crystal & symmetry & case & theory & remark & highest Γ-point phonon frequency [cm-1] & observed \\
\hline
Bi2O2Se & #139 & sheared by +4.5% between the [001] and [110] axes & PBEsol & without LO-TO splitting & 433 & - \\
LiCuAl2Se4 & I-4 & - & rev-vdW-DF2 & without LO-TO splitting & 378 & - \\
yttrium platinum nickel boride YPt2NiB & #123 & - & GAM & without LO-TO splitting & 538 & - \\
TaNbSi2C4 & #156 & - & r2SCAN & without LO-TO splitting & 733 & - \\
HgCd3O4 & Pmmm & +1.5% uniaxial strain along [010] & BEEF-vdW & without LO-TO splitting & 375 & - \\
HgMg3S2Se2 & Pmm2 & - & PBEsol & without LO-TO splitting & 355 & - \\
hafnium tin oxide HfSn2O6 & #162 & - & PBEsol & without LO-TO splitting & 705 & - \\
Ba3SrGe2Se8 & #6 & - & r2SCAN & without LO-TO splitting & 294 & - \\
Ag2GeTeO6 & #146 & cell parameters taken from Ag2SiTeO6 & PBEsol & without LO-TO splitting & 671 & - \\
magnesium tin nitride MgSnN2 & #8 & cell parameters taken from MgGeN2 & r2SCAN & without LO-TO splitting & 801 & - \\
indium telluride In2Te & #166 & 4 GPa & r2SCAN & without LO-TO splitting & 144 & - \\
Be2PN3 & #36 & 10 GPa & PBEsol & without LO-TO splitting & 1052 & - \\
rubidium thallium chloride Rb3TlCl4 & #139 & +3% equibiaxial strain in (100) & PBEsol & without LO-TO splitting & 137 & - \\
HgAsP & #160 & - & MACE-MPA-0 (machine-learned potential) & doubtful: it relaxed to a cell whose proportions differ from the given one's by over 8%; without LO-TO splitting & 332 & - \\
tantalum molybdenum nitride TaMoN2 & #150 & - & PBEsol & without LO-TO splitting & 674 & - \\
intermetallic VRuCo2 & #123 & - & HSE12s & without LO-TO splitting & 294 & - \\
yttrium thallium selenide YTlSe2 & #194 & -1% equibiaxial strain in (0001) & PBEsol & without LO-TO splitting & 230 & - \\
Sn3Mg3S5Te & #156 & - & PBEsol & without LO-TO splitting & 357 & - \\
w-BN & - & - & r2SCAN & without LO-TO splitting & 1143 & BN (hexagonal, AA' stacking, P63/mmc): highest zone-centre phonon = 1367 cm⁻¹ (infrared spectroscopy) \\
Y2Co2Te & P-6m2 & - & HSE06 & doubtful; without LO-TO splitting & 237 & - \\
lithium indium telluride LiInTe2 & #164 & 4 GPa & PBE0+SOC & without LO-TO splitting & 286 & - \\
intermetallic Zn3Ga & #139 & - & HSE06 & without LO-TO splitting & 163 & - \\
Li2TlAsBr6 & #148 & - & PBEsol & without LO-TO splitting & 283 & - \\
Ta2Mo2S7Se & #156 & - & r2SCAN+rVV10 & without LO-TO splitting & 395 & - \\
sodium ruthenium oxide NaRuO3 & #167 & - & PBEsol & without LO-TO splitting & 732 & - \\
InGa3P3Sb & #160 & +1% biaxial strain in (0001), no Poisson relaxation & PBEsol & without LO-TO splitting & 352 & - \\
magnesium telluride MgTe & #136 & - & PET-MAD-S 1.6+D3(BJ) (machine-learned potential) & without LO-TO splitting & 296 & - \\
L12 Fe3Pt & - & +1.2% equibiaxial strain in (110) & MACE-MPA-0 (machine-learned potential) & without LO-TO splitting & 212 & - \\
Cd4SSe3 & #31 & - & PBEsol & without LO-TO splitting & 267 & - \\
magnesium hafnium nitride MgHfN2 & #166 & 10 GPa & PBEsol & without LO-TO splitting & 679 & - \\
Bi2SSe2 & #166 & - & rVV10 & without LO-TO splitting & 204 & - \\
Cu2SiSe3 & Imm2 & - & r2SCAN & without LO-TO splitting & 427 & - \\